## tetragonal hafnium germanate (HfGeO₄) (space group #88), +2.4% axial strain in the [100] direction
HSE06 results
calculated smallest direct gap: 6.120 eV

## YAlO3 (space group Pnma)
rev-vdW-DF2 results
calculated smallest direct gap: 5.675 eV

## hexagonal GaBNAs (space group #187), at 1 GPa
OFR2 results
calculated smallest direct gap: 0.441 eV

## Ba2LuO3Br (space group P4/nmm)
HSE06 results
calculated smallest direct gap: 4.880 eV
harmonic average of the effective mass of holes over crystal directions: 1.349 mₑ

## rhombohedral HfSc₂CaO₆ (space group #148)
MS1 results
calculated smallest direct gap: 5.062 eV

## tetragonal ordered Cd₀.₈Hg₀.₂Te (space group #82)
HSE06 results
calculated smallest direct gap: 1.177 eV
experiment: Cd0.8Hg0.2Te (alloy, F-43m): band gap 1.05 eV (300 K, optical transmission)

## tetragonal SrCs₂Cl₄ (space group #139)
PBEsol+D3(BJ) results
calculated smallest direct gap: 5.058 eV

## ScSbO3 (space group C2/m)
DD-r2SCANH results
calculated smallest direct gap: 4.773 eV

## monoclinic ordered MgS₀.₂₅Te₀.₇₅ (space group #8), (001) biaxial strain, ε = -2%
rMS-RPBEl results
calculated smallest direct gap: 2.446 eV

## Na2CdZnP2 (space group P-6m2)
PBEsol results
calculated smallest direct gap: 0.275 eV

## hexagonal AuInO₂ (space group #194)
HSE06 results
calculated smallest direct gap: 2.494 eV

## orthorhombic In₃AsSb₂ (space group #44)
HSE06 results
calculated smallest direct gap: 0.182 eV

## tetragonal ScBaSiF (space group #129), (100) biaxial strain, ε = -1.5%
HISS results
remark: doubtful: the k-points may have missed a band edge, or a crossing of bands
calculated smallest direct gap: 1.594 eV

## tetragonal Ga₂InP₃ (space group #119)
CAM-B3LYP results
calculated smallest direct gap: 4.792 eV

## tetragonal Al₄ScP₅ (space group #82), keeping the ScAl₄As₅ lattice
B1WC results
calculated smallest direct gap: 2.813 eV

## In3GaSe4 (space group R3m), +3% biaxial strain in the (0001) plane, other dimensions held
r2SCAN+D3(BJ) results
calculated smallest direct gap: 0.380 eV

## rhombohedral PdSrCl₆ (space group #148)
CAM-B3LYP results
calculated smallest direct gap: 5.511 eV

## rhombohedral TiSi₃C₄ (space group #160), at 8 GPa
r2SCAN+rVV10 results
calculated smallest direct gap: 1.785 eV

## 3R-molybdenum(IV) sulfide, (0001) biaxial strain, ε = -1.6%
r2SCAN+D3(BJ) results
calculated smallest direct gap: 2.013 eV

## trigonal Zn₃CdMg₂Te₆ (space group #156)
PBEsol results
calculated smallest direct gap: 1.147 eV

## trigonal PtAgNaCl₆ (space group #149)
r2SCAN results
calculated smallest direct gap: 1.295 eV

## monoclinic TlAuBr₄ (space group #12), (010) biaxial strain, ε = -0.75%
HSE06 results
calculated smallest direct gap: 1.622 eV

## rhombohedral Au₃Na₂KSbP (space group #160)
HSE06 results
calculated smallest direct gap: 1.050 eV

## tetragonal Zn₄SSe₂Te (space group #121), -2% axial strain in the [001] direction
BEEF-vdW results
calculated smallest direct gap: 1.145 eV

## cubic ordered Cd₀.₂₅Zn₀.₇₅Se (space group #215), keeping the MgZn₃Se₄ lattice
HSE06 results
calculated smallest direct gap: 2.163 eV
experiment: Cd0.25Zn0.75Se (alloy, F-43m): band gap 2.46 eV (film, 15 K, photoluminescence)

## AlIn3N4 (space group P-43m)
HSE06 results
calculated smallest direct gap: 1.566 eV

## cubic double perovskite TaScBa₂O₆
r2SCAN+rVV10 results
calculated smallest direct gap: 3.636 eV
experiment: band gap 4.66 eV (powder, diffuse reflectance)

## monoclinic SnCdCu₂Se₃Te (space group #8), (010) biaxial strain, ε = -1.5%
r2SCAN0 results
calculated smallest direct gap: 1.416 eV

## BaMg2O3 (space group Immm), -0.8% biaxial strain in the (100) plane
PBEsol results
calculated smallest direct gap: 3.379 eV

## magnesium metagermanate ilmenite, -3% axial strain in the [0001] direction
mBEEF results
remark: doubtful: the differences between the cells may be largely numerical noise or rounding
calculated smallest direct gap: 4.968 eV
experiment: unstrained MgGeO3 (Pbca): optical gap 5.68 eV (polycrystal, 295 K, diffuse reflectance)

## GaNH2 (space group P3m1)
DD-RSH-CAM results
calculated smallest direct gap: 6.204 eV

## trigonal MoW₃S₃Se₅ (space group #156), at 3 GPa
TASK results
calculated smallest direct gap: 1.067 eV